Simulation summary

compound	space group	system	theory	remark	result	expt.
Co3Pt4Cu	P4/mmm	(110) surface, 9.5 Å film	r2SCAN	-	calculated energy gap 0.00 eV	-
Nb₃Ti	Fm3̄m, cubic	(110) surface plane, 13.8 Å film	PBEsol	-	density of states N(E) averaged over approximately E_F ± 0.2 eV 1.586 states/eV per atom	-
SnPd₇Sb₂	I4/mmm, tetragonal	-	r2SCAN	-	density of states N(E) averaged over approximately E_F ± 0.4 eV 0.353 states/eV per atom	-
RhRb₂Cs₂O₄	Cm, monoclinic	-	PBEsol	-	largest atomic spin magnetic moment 1.530 μ_B; median optical transition energy E_med 5.280 eV; excess enthalpy over a mechanical mixture of C2/m Cs₄RhO₄ and C2/m Rb₄RhO₄ 6.352 meV/atom	-
ScAsO₃	R3m, rhombohedral	-	DD-r2SCANH	-	calculated energy gap 6.66 eV	-
Ag₃Co₅Ti₂	P3m1, trigonal	-	MS1	-	density of states N(E) averaged over approximately E_F ± 0.4 eV 0.737 states/eV per atom; spin polarization ratio near the Fermi energy -30.30 %; largest atomic spin magnetic moment 1.981 μ_B	-
Al₃NiPt₂Ti₃	P6̄2m, hexagonal	-	HSE06	-	mean atomic volume 15.0 Å^3/atom	-
HfNi4Al3	R-3m	-	SOGGA	-	density of states N(E) averaged over approximately E_F ± 0.4 eV 0.529 states/eV per atom	-
MoTi₂Mg	-	(110) thin film, about 9 Å thick (on the ordered crystal's own axes)	r2SCAN	-	calculated energy gap 0.00 eV	-
IrY₂Si₂	C2/m, monoclinic	(010) surface plane, 6.3 Å film	HSE06	-	work function φ 3.78 eV	-
L12 Pd₃V	-	-	SevenNet-l3i5 (machine-learned potential)	-	B_0 178 GPa	Pd3V (I4/mmm): bulk modulus 180.3 GPa (ultrasonic sound velocities at 10 MHz)
beta-W-type InNb₃	-	gold replacing indium, 12.5% Au	r2SCAN	-	density of states N(E) averaged over approximately E_F ± 0.4 eV 1.201 states/eV per atom	-
MoVTi₂C₄	R3m, rhombohedral	-	HSE06	-	calculated energy gap 0.00 eV	-
ordered In₀.₆Ga₀.₄P₀.₆Sb₀.₄	Cm, monoclinic	(010) surface plane, 4.2 Å film	r2SCAN	-	valence band maximum below the vacuum level 5.38 eV	-
ZnRu₄Ni₂Hf	Amm2, orthorhombic	-	HSE06	-	calculated energy gap 0.00 eV	-
PtV₈	I4/mmm, tetragonal	(101) surface plane, 11.4 Å film	GAM	doubtful: it includes the strain energy of another functional's geometry	E_surf 3.21 J/m²	-